Computed values

Compound  Space group  Case  expt.  Theory  Remark  Result
Nb<sub>3</sub>Te<sub>2</sub>  I4/mmm  uniaxial strain ε = +1.5% along [110]  -  vdW-DF2  -  theoretical band-gap energy 0.00 eV
Mg<sub>2</sub>BeSe<sub>2</sub>Te  P3m1  -  -  PBEsol  -  theoretical band-gap energy 2.22 eV
Al<sub>3</sub>Pd<sub>4</sub>La<sub>2</sub>Si  P-4m2  (100) biaxial strain, ε<sub>∥</sub> = +2.4%, ε<sub>⊥</sub> = 0  -  PBEsol  doubtful  density of states within about 0.2 eV of the Fermi energy 0.644 states/eV per atom
HfZrSiGe  Pmmm  using the ZrTiSiGe cell parameters  -  PBEsol  -  theoretical band-gap energy 0.00 eV
CdSiO3  P21/c  +2% uniaxial strain along [010], other dimensions held  -  PBEsol  -  average electron effective mass 0.37 m_e
AuCl<sub>3</sub>  P2<sub>1</sub>/c  shear strain of +3% between the [001] and [010] directions  -  GW (G0W0@r2SCAN)  -  theoretical band-gap energy 3.14 eV
Li<sub>3</sub>Nb<sub>4</sub>  P6/mmm  -  -  SOGGA  -  density of states within about 0.2 eV of the Fermi energy 1.027 states/eV per atom
NiPtZr<sub>2</sub>Si<sub>4</sub>  Cmc2<sub>1</sub>  -  -  r2SCAN  -  lattice parameter a 6.050 angstrom; length of lattice vector b 13.78 angstrom; lattice parameter c 6.057 angstrom; ρ 7.217 g/cm^3; ⟨d<sub>NN</sub>⟩ 2.484 angstrom; minimum first-shell coordination distance d<sub>min</sub> of Si 2.379 angstrom
ZnCN2  R-3m  +2% uniaxial strain along [1-100], other dimensions held  unstrained ZnCN2 (I-42d): band gap 4.32 eV (indirect gap)  r2SCAN+rVV10  -  theoretical band-gap energy 2.42 eV
TaAg<sub>3</sub>SSe<sub>3</sub>  R3m  -2% isotropic strain within the (11-20) plane  -  HSE06  -  theoretical direct band gap 3.059 eV; hole effective mass m<sub>h</sub>* harmonically averaged over directions 0.672 m_e; E<sub>strained</sub> − E<sub>unstrained</sub> 2.938 meV per atom; mean in-plane stress (negative in compression) -0.751 GPa
BTe  Fmm2  shear strain of +1.12% between the [010] and [100] directions  -  r2SCAN+rVV10  -  ⟨d<sub>NN</sub>⟩ 2.006 angstrom; minimum first-shell coordination distance d<sub>min</sub> of Te 2.302 angstrom; first-shell Te bond distance (max.) 2.304 angstrom
spinel-type MoLi<sub>2</sub>O<sub>4</sub>  -  -  MoLi2O4 (R-3): volume 13.49 Å³/atom (150 K, diffraction)  HSE06  -  cell volume per atom 10.7 A^3/atom